Simulation summary

Crystal	Symmetry	Functional	Atomic volume [Å³ per atom]	experimental value
Ti2Nb3Ge3	Cmcm	r²SCAN	16.3	-
hollandite-type KRu4O8	-	r²SCAN	11.8	volume 11.72 Å³/atom (diffraction)
ZrNb2V9	R-3m	r²SCAN	15.3	-
Tl2SrCuBr5	Cmc21	r2SCAN+rVV10	30.9	-
Pd2AgTe	Fm-3m	r²SCAN	17.6	-
NaCmF4	P3	r²SCAN	13.1	-
Pd5Cu2Te	I4/mmm	r²SCAN	15.0	-
Ta2Rh9Zn	P4/mmm	r²SCAN	14.2	-
NiSnGe	F-43m	r²SCAN	17.7	-
Mg3Al	Imm2	r²SCAN	20.7	-
Cs3CePu2Te6	C2/m	r2SCAN+rVV10	41.3	-
RaMn3(PO4)3	Imma	r2SCAN+U	13.1	-
PbCe2Si2S8	Cc	r²SCAN	24.5	-
K2CeMgSe4	P2/m	r2SCAN+rVV10	27.9	-
BaNi3Si2	P63/mmc	r²SCAN	16.8	-
Pb3HgI6Br2	C2/m	r2SCAN+rVV10	40.0	-
YbNi3Ga2	P6/mmm	r²SCAN	14.6	-
Sc4Ir3Al	P4/mmm	r²SCAN	17.1	-
CaTiSb2	R-3m	r2SCAN+rVV10	26.0	-
Sc2Rh3Al	Cmmm	r²SCAN	15.4	-
K2NaScI6	R3	r2SCAN+rVV10	39.8	-
LaMg3Co8	R3m	r²SCAN	14.4	-
Fe3Ni4Al	I4/mmm	r²SCAN	11.4	-
Mg2Pd8Al	C2/m	r²SCAN	15.0	-
Sc3PtZn	Cmcm	r²SCAN	19.3	-
Sc3Co2Cd	P4/mmm	r²SCAN	17.7	-
La2Rh5Zn2In	P4/mbm	r²SCAN	17.8	-
Sc3Pd2Au3	P-62m	r²SCAN	18.3	-
NaLiCeS3	P21/m	r²SCAN	22.0	-
Sc2Fe2C3	C2/m	r²SCAN	11.5	-
CaAgGa3	I4mm	r²SCAN	19.9	-
Ba2MgPt4In3	P-4m2	r²SCAN	24.3	-